α-AgNpO2(SeO3): calculated and measured properties

Volume
- calculated, r²SCAN: 14.88 Å³/atom
- calculated, r²SCAN+U: 14.92 Å³/atom
- lab: 14.72 Å³/atom (193 K, diffraction)